First-principles data

PET-MAD-S 1.6 (machine-learned potential) run on Zr3NbN4 (Cmmm), shear strain of +2.25% between the [001] and [010] directions (remark: without LO-TO splitting) finished: maximum zone-center phonon frequency (no LO-TO splitting) = 505 1/cm
r2SCAN meta-GGA run on LaIrSi3 (I4mm), -2.25% (110) biaxial strain (remark: without LO-TO splitting) finished: maximum zone-center phonon frequency (no LO-TO splitting) = 402 1/cm
DFT (PBEsol) run on GaAlN2 (P3m1), +3% (0001) biaxial strain, out-of-plane dimension fixed (remark: without LO-TO splitting) finished: maximum zone-center phonon frequency (no LO-TO splitting) = 776 1/cm
PBE+U run on HgZnSSe (P3m1) (remark: without LO-TO splitting) finished: maximum zone-center phonon frequency (no LO-TO splitting) = 257 1/cm
MACE-MPA-0 (machine-learned potential) run on InGaAl2O6 (Cm) (remark: without LO-TO splitting) finished: maximum zone-center phonon frequency (no LO-TO splitting) = 786 1/cm
PBEsol+D3(BJ) run on magnesium tin nitride (MgSnN2) (P3m1) (remark: without LO-TO splitting) finished: maximum zone-center phonon frequency (no LO-TO splitting) = 659 1/cm
r2SCAN+D4 run on InGa3TeSe3 (P3m1) (remark: without LO-TO splitting) finished: maximum zone-center phonon frequency (no LO-TO splitting) = 296 1/cm
PET-OMAD-S (machine-learned potential) run on AgCuAl6 (P4/mmm) (remark: without LO-TO splitting) finished: maximum zone-center phonon frequency (no LO-TO splitting) = 319 1/cm
MACE-MPA-0 (machine-learned potential) run on ZrTi3NbN5 (I4mm) (remark: without LO-TO splitting) finished: maximum zone-center phonon frequency (no LO-TO splitting) = 565 1/cm
DFT (PBE) run on calcite CaCO3 (R-3c) (remark: without LO-TO splitting) finished: maximum zone-center phonon frequency (no LO-TO splitting) = 1400 1/cm [experimental value: CaCO3 (calcite, R-3c): highest zone-centre phonon = 1440 cm⁻¹ (powder, film, micro-Raman)]
DFT (PBE) run on cadmium selenide (CdSe), ultrathin sheet (remark: without LO-TO splitting) finished: maximum zone-center phonon frequency (no LO-TO splitting) = 201 1/cm
PET-OMat-S (machine-learned potential) run on PtCu2Al3 (P4/mmm) (remark: without LO-TO splitting) finished: maximum zone-center phonon frequency (no LO-TO splitting) = 341 1/cm
DFT-LDA run on In4Se3S (Pm-3m) (remark: without LO-TO splitting) finished: maximum zone-center phonon frequency (no LO-TO splitting) = 163 1/cm
SevenNet-l3i5 (machine-learned potential) run on TaNbMo2P4 (P3m1) (remark: without LO-TO splitting) finished: maximum zone-center phonon frequency (no LO-TO splitting) = 390 1/cm
PET-OMat-S (machine-learned potential) run on cubic scandium nitride, at the lattice parameters of HfN (remark: without LO-TO splitting) finished: maximum zone-center phonon frequency (no LO-TO splitting) = 267 1/cm [experimental value: ScN (Fm-3m): highest zone-centre phonon = 340.7 cm⁻¹ (film, spectroscopic ellipsometry)]
DFT-LDA run on rock-salt scandium arsenide, +1% (001) biaxial strain (remark: without LO-TO splitting) finished: maximum zone-center phonon frequency (no LO-TO splitting) = 263 1/cm
DFT-LDA run on Li3Cd (Fm-3m) (remark: without LO-TO splitting) finished: maximum zone-center phonon frequency (no LO-TO splitting) = 398 1/cm
MACE-MPA-0 (machine-learned potential) run on zinc-blende SnGe (remark: without LO-TO splitting) finished: maximum zone-center phonon frequency (no LO-TO splitting) = 193 1/cm
DFT (PBEsol) run on Al4PAs3 (Pmm2), +3% (001) biaxial strain, out-of-plane dimension fixed (remark: without LO-TO splitting) finished: maximum zone-center phonon frequency (no LO-TO splitting) = 382 1/cm
DFT-LDA run on InAlAsSb (P3m1), -0.75% (10-10) biaxial strain (remark: without LO-TO splitting) finished: maximum zone-center phonon frequency (no LO-TO splitting) = 350 1/cm
DFT (PBE) run on K2TaSbO6 (Fm-3m) (remark: without LO-TO splitting) finished: maximum zone-center phonon frequency (no LO-TO splitting) = 838 1/cm
r2SCAN meta-GGA run on Sc5AlN6 (P4/mmm) (remark: without LO-TO splitting) finished: maximum zone-center phonon frequency (no LO-TO splitting) = 807 1/cm
DFT (PBE) run on YSc2AlN4 (P4mm) (remark: without LO-TO splitting) finished: maximum zone-center phonon frequency (no LO-TO splitting) = 656 1/cm
MACE-MPA-0 (machine-learned potential) run on YLuAl2O6 (P-3m1) (remark: without LO-TO splitting) finished: maximum zone-center phonon frequency (no LO-TO splitting) = 824 1/cm